Computed values

When Sn2HfGeO8 in Imm2, orthorhombic is calculated with DFT (PBE), the bulk modulus B_0 is 186 GPa.

When GaAl6BAs8 in P3m1, trigonal is calculated with DFT (PBEsol) (remark: doubtful: the gap is so narrow that the bands may be crossed or inverted), the calculated energy gap is 0.10 eV.

When a neutral vacancy on the Br sublattice in wurtzite LiBr (Li-rich case, periodic cell with 36 atoms) is calculated with optB88-vdW (remark: doubtful: it includes the strain energy of another functional's geometry), the defect formation enthalpy ΔH_f is 0.94 eV.

When Ta2HfC3 in Immm, orthorhombic is calculated with PET-OMAD-S (machine-learned potential), the Voigt–Reuss–Hill shear modulus is 162.1 GPa, the VRH-averaged elastic modulus E is 408.2 GPa, the polycrystalline Poisson's ratio ν (Hill average) is 0.259, the longitudinal wave speed c_L in a polycrystal is 5.943 km/s, the polycrystalline shear wave velocity is 3.388 km/s and the Debye temperature (elastic) is 499.6 K.

When the (110) face of L10 FeNi (7.0 Å thick) is calculated with WC (remark: doubtful), the degree of spin polarisation around E_F is -61.88 %.

When the (111) face of Cs2GeCl6 in Fm-3m, cubic (11.4 Å thick) is calculated with LAK (remark: doubtful: it includes the strain energy of another functional's geometry), the surface energy σ is 0.10 J m-2.

We ran DFT (PBEsol) on the (11-20) surface of ScInN2 in P3m1 (5.3 Å film) and found that its VBM depth below vacuum is 4.49 eV.

When a 2D slab of CdI2-type HfSe2 (2 monolayers) is calculated with HSE06@PBE, the calculated energy gap is 1.21 eV. In experiments on bulk HfSe2 (P-3m1), the band gap is 1.0 eV (295 K, scanning tunnelling spectroscopy).